First-principles data

* IrBa₂O₆ (Fm3̄m, no. 225): r2SCAN K_0 64 GPa
* AlAu₂Sc (Fm3̄m, no. 225): LDA K_0 143 GPa
* Co2GeSe (Pmn21): r2SCAN+rVV10 K_0 123 GPa
* NiI₂O₆ (P2₁, no. 4): r2SCAN+U K_0 39 GPa
* CaLuSi2 (Pmmn): r2SCAN K_0 74 GPa
* Cu3Au-type CdPt₃: r2SCAN K_0 211 GPa
* Ir2GeSi (P21/c): r2SCAN K_0 210 GPa
* Ti₁₅Gd₁₅NaPO₄₈ (P1, no. 1): r2SCAN+U K_0 171 GPa
* Al₅Ir₄Ba (P4/nmm, no. 129): r2SCAN+rVV10 K_0 70 GPa
* Sc₂TeS₂ (Immm, no. 71): r2SCAN+rVV10 K_0 57 GPa
* NaPbBi7Si6O24 (P3): r2SCAN K_0 57 GPa
* NbKTeO₆ (P312, no. 149): r2SCAN K_0 55 GPa
* HfRu8Si7 (Pm-3m): r2SCAN K_0 269 GPa
* Hf12TlC8Sb8 (R-3m): r2SCAN K_0 58 GPa
* Fe₃VB₄ (Pmmn, no. 59): r2SCAN K_0 253 GPa
* TaSiSe (P4/nmm): r2SCAN+rVV10 K_0 68 GPa
* orthorhombic MgSiN2 (Pna21): r2SCAN K_0 186 GPa [measured: bulk modulus 184 GPa (powder)]
* MoSc₂O₆ (P4₂/mnm, no. 136): r2SCAN K_0 196 GPa
* Hf₄N₅H₂ (P3̄m1, no. 164): PBEsol K_0 109 GPa
* TaAlN₂ (P6₃mc, no. 186): r2SCAN K_0 271 GPa
* CuHg6Zn8CmSe8S8 (Cm): r2SCAN+rVV10 K_0 64 GPa
* Nb₇MnS₁₆ (Pmma, no. 51): r2SCAN+rVV10 K_0 48 GPa
* Ga₆CuCa (P4/mmm, no. 123): r2SCAN+rVV10 K_0 75 GPa
* WTa₂N₃ (P6̄2m, no. 189): r2SCAN K_0 335 GPa